{"compound": "trigonal ordered ZrSe₀.₅Te₁.₅", "space_group": "P3m1, trigonal", "system": "P3m1 chemical order, 20% hetero-pairs", "method": "PBE+D3(BJ)", "D(E) averaged from about 0.4 eV below to about 0.4 eV above EF [states/eV per atom]": 0.459}
{"compound": "MnFePtNi", "space_group": "Pmmm", "system": "+3% biaxial strain in the (010) plane, other dimensions held", "method": "GGA-PBEsol", "remark": "not the ground state; doubtful", "E_strained − E_unstrained [meV per atom]": 25.92}
{"compound": "monoclinic SnGeSi₄N₈", "space_group": "Pm, monoclinic", "system": "-2% equibiaxial strain in (001)", "method": "GGA-PBE", "⟨σ∥⟩ (tension positive) [GPa]": -6.859}
{"compound": "HfWO5", "space_group": "Pm", "system": "+2.4% shear strain between [010] and [001]", "method": "AM05", "computed VBM–CBM gap [eV]": 1.6}
{"compound": "anatase-type ZrO2", "space_group": "I41/amd", "method": "HSE", "computed VBM–CBM gap [eV]": 5.5, "measured": "ZrO2 (phase not stated): band gap 5.8 eV (gate oxide)"}
{"compound": "Cu3Au-type Pt₃Cd", "method": "GGA-PBE", "D(E) averaged from about 0.2 eV below to about 0.2 eV above EF [states/eV per atom]": 1.023, "average Fermi velocity [10⁵ m/s]": 3.846}
{"compound": "copper cobaltite spinel", "system": "-0.8% equibiaxial strain in (001)", "method": "GGA-PBE", "remark": "doubtful", "D(E) averaged from about 0.4 eV below to about 0.4 eV above EF [states/eV per atom]": 0.617, "spin polarization near the Fermi level [%]": -44.20}
{"compound": "monoclinic sodium ferrite", "space_group": "C2/m, monoclinic", "method": "MACE-MPA-0 (machine-learned potential)", "volume [Å³ per atom]": 11, "measured": "NaFeO2 (Pna21): volume 13.60 Å³/atom (diffraction)"}
{"compound": "monoclinic SnPbSi", "space_group": "Cm, monoclinic", "method": "r²SCAN", "remark": "doubtful: it includes the strain energy of another functional's geometry", "heat of formation [eV/atom]": 0.3}
{"compound": "rhombohedral YInN₂", "space_group": "R-3m, rhombohedral", "method": "SCAN", "electron effective mass m* [m₀]": 0.20}
{"compound": "orthorhombic Ti₄CN₃", "space_group": "Pmmm, orthorhombic", "system": "+1.5% equibiaxial strain in (001)", "method": "GGA-PBEsol", "unit cell dimension a [Å]": 3.034, "b-axis length [Å]": 4.281, "c-axis lattice parameter [Å]": 5.931, "ρ_calc [g/cc]": 5.292, "average nearest-neighbour interatomic distance [Å]": 2.117, "minimum first-shell coordination distance d_min of Ti [Å]": 2.111}
{"compound": "tetragonal bismuthyl bromide", "space_group": "P4/nmm, tetragonal", "system": "at the lattice parameters of BiOCl", "method": "HSE06@PBE", "computed smallest direct gap [eV]": 3.321, "measured": "unstrained BiOBr (P4/nmm): smallest direct gap 3.0 eV (293 K, optical absorption)"}
{"compound": "HfFe6Si6", "space_group": "P6/mmm", "method": "PET-OMat-S (machine-learned potential)", "remark": "not the ground state; without LO-TO splitting", "highest Γ-point phonon frequency [cm^-1]": 469}
{"compound": "monoclinic Ni₃Ag₃Sn₂", "space_group": "Pm, monoclinic", "system": "+1.2% equibiaxial strain in (001)", "method": "GGA-PBE", "D(E) averaged from about 0.2 eV below to about 0.2 eV above EF [states/eV per atom]": 0.505, "E_strained − E_unstrained [meV per atom]": 1.850, "⟨σ∥⟩ (tension positive) [GPa]": 1.520}
{"compound": "hexagonal diamond elemental silicon", "space_group": "P6₃/mmc, hexagonal", "system": "+2.4% uniaxial strain parallel to [0001]", "method": "rSCAN", "remark": "doubtful", "electron effective mass m* [m₀]": 0.27, "measured": "unstrained Si (phase not stated): electron mass 0.19 m_e (lowest value of the anisotropic mass)"}
{"compound": "tetragonal In₂GaAl₃P₆", "space_group": "P-4m2, tetragonal", "method": "GGA-PBEsol", "harmonic average of the effective mass of holes over crystal directions [m₀]": 0.260}